DFT results

Calculations on orthorhombic barium chloride [Pnma] (biaxially strained by -1.2% in the (001) plane) with PBEsol yield a volume of 28 Å³ per atom. In experiments on unstrained BaCl2 (Pnma), the volume is 29.24 Å³/atom (diffraction).
With PBEsol, we obtain for monoclinic NiPtV [C2/c] (biaxially strained by +2.4% in the (001) plane) a volume of 13 Å³ per atom.
Calculations on vacancy-ordered double perovskite Rb2HfCl6 [Fm-3m] with PBEsol yield a volume of 29 Å³ per atom.
With PET-MAD-S 1.6 (machine-learned potential), we obtain for rhombohedral Cd4SeTe3 [R-3m] a volume of 27 Å³ per atom.
Calculations on tetragonal Fe2MnNi8Pd [P4mm] (+1.5% uniaxial deformation along [001]) with PET-OMat-S (machine-learned potential) yield a volume of 12 Å³ per atom.
Calculations on rhombohedral Ge2Si5Sn3 [R3m] (at p = 6 GPa) with PBEsol yield a volume of 23 Å³ per atom.
With PBEsol, we obtain for TaVF [Cm] (+2% biaxial strain in the (001) plane) a volume of 14 Å³ per atom.
With PBEsol, we obtain for trigonal Ga2NSb [P3m1] a volume of 19 Å³ per atom.
With SevenNet-0 (machine-learned potential), we obtain for orthorhombic SZO [Imma] a volume of 14 Å³ per atom. As measured, SrZrO3 (Pnma) has a volume of 13.79 Å³/atom (diffraction).
With PBEsol, we obtain for rhombohedral CCu2Mg2O [R3m] a volume of 12 Å³ per atom.
With Tersoff (force field), we obtain for orthorhombic GeSi [Iba2] (biaxially strained by +3.6% in the (001) plane) a volume of 20 Å³ per atom.
Calculations on stannite-type CZTSe with PBE yield a volume of 24 Å³ per atom. Experimentally, it has a volume of 22.93 Å³/atom (diffraction).
With PBE, we obtain for monoclinic Au6BiIn4Sn [C2/m] (biaxially strained by -1.2% in the (010) plane) a volume of 23 Å³ per atom.
With PBEsol, we obtain for orthorhombic Ba2Cu2LaO7Tl [Pmm2] a volume of 15 Å³ per atom.
With PBE, we obtain for orthorhombic AuPtSi3V [Pmc2_1] a volume of 15 Å³ per atom.
With MACE-MPA-0 (machine-learned potential), we obtain for cubic O3ScTi [Pm-3m] (at p = 4 GPa) a volume of 11 Å³ per atom.